Calculated properties

Crystal; Space group; Case; Method; Remark; Computed lowest direct bandgap [eV]; observed
ilmenite-type LiAsO₃; -; -; GW (G0W0@PBE); -; 6.314; -
MgPbSe₂; P3m1, no. 156; -; HSE06@PBE; -; 2.002; -
K₂ClBr; R-3m, no. 166; -1% biaxial strain in the (0001) plane; r2SCAN+rVV10; -; 5.188; -
orthorhombic perovskite BaTiO₃; -; +2% biaxial strain in the (010) plane; PBEsol; -; 2.538; unstrained BaTiO3 (tetragonal, P4mm): smallest direct gap 3.05 eV (single crystal, 298 K, from k^2 extrapolation, optical absorption edge)
ScAl₃O₆; P-3m1, no. 164; -1% biaxial strain in the (0001) plane; GLLB-SC; -; 7.195; -
CaCdGeP₂; P6₃mc, no. 186; +2% uniaxial strain along [11-20]; r2SCAN; doubtful: the gap is so narrow that the bands may be crossed or inverted; 0.133; -
Rb₆BiAs; P4/mmm, no. 123; -; HSE06+D3(BJ); -; 0.551; -
Cd2YNbO6; Cc; -; TPSS; -; 2.951; -
Al₃BAs₄; P-43m, no. 215; -; GW (G0W0@PBEsol); -; 1.626; -
wurtzite AlAs; P63mc; -; GW (G0W0@PBE); -; 2.564; AlAs (zinc blende, F-43m): smallest direct gap 3.03 eV (300 K)
Zn₃S₂Se; P3m1, no. 156; -; HSE06@PBE; -; 2.555; -
GaAl₂Sb₃; P3m1, no. 156; -; revPBE; -; 0.601; -
Ru₄GeSi₃; R3, no. 146; on the lattice of Co4GeSi3; LDA; doubtful: the gap is so narrow that the bands may be crossed or inverted; 0.221; -
LiSr3TaO6; R-3c; -; PW91; -; 3.814; -
ScPb2BiO6; Amm2; on the lattice of ScPb2TaO6; HSEsol; -; 0.721; -
Cu₂PbO₂; C2/c, no. 15; -; PBE; -; 0.835; band gap 1.7 eV (powder, optical measurement)
InTe; R3m, no. 160; -; PBEsol; -; 0.157; InTe (tetragonal TlSe-type, I4/mcm): band gap 0.4 eV (77 K, scanning tunnelling spectroscopy)
Al₂PAs; R3m, no. 160; +0.5% biaxial strain in the (0001) plane; LDA; -; 2.158; -
LaLuO₃; P3m1, no. 156; +0.5% biaxial strain in the (0001) plane; HSE06@PBE; -; 6.015; unstrained LaLuO3 (perovskite, Pnma): optical gap 5.6 eV
wurtzite AlN; -; +3.6% shear strain between [0001] and [1-100]; HSE06; -; 5.335; unstrained AlN (wurtzite, P63mc): band gap 6.1 eV (single crystal, 1.7 K, optical reflectance plus estimated exciton binding energy)
Zn4SSeTe2; P-42m; -; PBEsol; -; 0.896; -
rutile GeO₂; -; +1.5% biaxial strain in the (001) plane; PBE; -; 1.113; unstrained GeO2 (rutile, P42/mnm): band gap 4.68 eV
Ga₆AlN₇; C2/m, no. 12; -; optB88-vdW; -; 0.841; -
FeAsS; P2₁/c, no. 14; +2.25% shear strain between [100] and [010]; HSE06; -; 1.766; unstrained FeAsS (P21/c): band gap 0.78 eV